compound & symmetry & case & method & remark & result & expt. \\
\hline
Ge2ZrTiO6 & P4mm & - & DFT (LDA) & - & volume 12.5 Å³/atom & - \\
cubic Cs$_2$PtBr$_6$ & Fm$\bar{3}$m & - & DFT-PBE & doubtful & hole mass (harmonic mean over directions) 1.634 m_e & - \\
orthorhombic PbHfO$_3$ & Amm2 & lattice fixed to that of PbTiO$_3$ & hybrid DFT (HSE06) & - & calculated band gap 3.64 eV & unstrained PbHfO3 (perovskite, Pbam): band gap 3.4 eV (optical measurement) \\
tetragonal MgGa$_2$O$_4$ & I4/mmm & - & r2SCAN+rVV10 & doubtful & density of states within about 0.2 eV of the Fermi level 0.132 states/eV per atom & - \\
tetragonal SrNi$_2$As$_2$ & I4/mmm & +1% (001) biaxial strain & PET-MAD-S 1.6 (machine-learned potential) & - & lowest optical phonon at the zone centre (negative if imaginary) -43.19 cm⁻¹ & - \\
hexagonal Ba$_3$SrNb$_2$O$_9$ & P6$_3$/mmc & 2 GPa & revPBE & - & hole mass (harmonic mean over directions) 2.495 m_e & - \\
AlTaO4 & P2/c & - & DFT (r2SCAN) & doubtful: it includes the strain energy of another functional's geometry & energy of formation -3.18 eV/atom & - \\
ordered In$_{0.25}$Ga$_{0.25}$Al$_{0.5}$N & I-4, no. 82 & +2.4% axial strain in the [100] direction & DFT-PBEsol & - & calculated band gap 2.27 eV & - \\
monoclinic HfSSe & P2$_1$/m & uniaxial [001] strain of -1.6% & PBE+D3(BJ) & - & volume 22.8 Å³/atom & - \\
hexagonal TaNbWC$_3$ & P$\bar{6}$2c & - & DFT-PBE & - & density 11.56 g/cm³; mean distance to the nearest neighbour 2.132 Å; lattice constant a 5.270 Å; lattice constant c 5.896 Å & - \\
CaYAsS & P4/mmm & - & rev-vdW-DF2 & - & volume 23.8 Å³/atom & - \\
Cd5S4Se & R3m & - & r2SCAN+D4 & - & energy of formation -0.83 eV/atom & - \\
hexagonal SnSTe & P$\bar{6}$m2 & - & rev-vdW-DF2 & - & density of states within about 0.2 eV of the Fermi level 0.430 states/eV per atom & - \\
cubic BaO & Fm$\bar{3}$m & lattice fixed to that of SrO & DFT-PBE & doubtful & static permittivity 34.7 & unstrained BaO (rocksalt, Fm-3m): static permittivity 34 \\
orthorhombic WMo$_3$Te$_8$ & Imm2 & (010) plane strained biaxially by +3%, remaining dimensions unchanged & rev-vdW-DF2 & doubtful & energy relative to the unstrained cell 20.61 meV/atom & - \\
orthorhombic NbW$_3$Se$_8$ & Pmm2 & - & GFN1-xTB (tight binding) & - & volume 18.5 Å³/atom & - \\
orthorhombic PtPd$_3$Ni$_2$Si$_3$ & Amm2 & uniaxial [001] strain of -1% & optB88-vdW & - & density of states within about 0.2 eV of the Fermi level 0.216 states/eV per atom & - \\
orthorhombic Ni$_4$GeSi & Pmc2$_1$ & - & DFT-PBEsol & - & volume 11.0 Å³/atom & - \\
hexagonal LaGa$_2$ & P6/mmm & lattice fixed to that of LaCu$_2$ & DFT-PBEsol & - & lowest optical phonon at the zone centre (negative if imaginary) 64.94 cm⁻¹ & - \\
monoclinic Mg$_2$CdZnO$_4$ & Cm & - & MACE-MPA-0 (machine-learned potential) & - & bulk modulus 100 GPa & - \\
hexagonal NbReS$_2$Se$_2$ & P$\bar{6}$m2 & - & rev-vdW-DF2 & - & volume 19.2 Å³/atom & - \\
Al2PBr & R3m & - & PBE+D3(BJ) & doubtful & static permittivity 18.9 & - \\
monoclinic Zr$_2$Ti$_2$CoPt & C2/m & -1% (100) biaxial strain & DFT-PBEsol & - & lattice constant a 8.698 Å; lattice constant b 5.248 Å; lattice constant c 5.220 Å; density 9.003 g/cm³; mean distance to the nearest neighbour 2.679 Å; shortest distance from Co to its first shell of neighbours 2.540 Å & - \\
tetragonal K$_2$PbSnF$_6$ & P4/mmm & - & mBJ & - & mean electron mass 0.60 m_e & - \\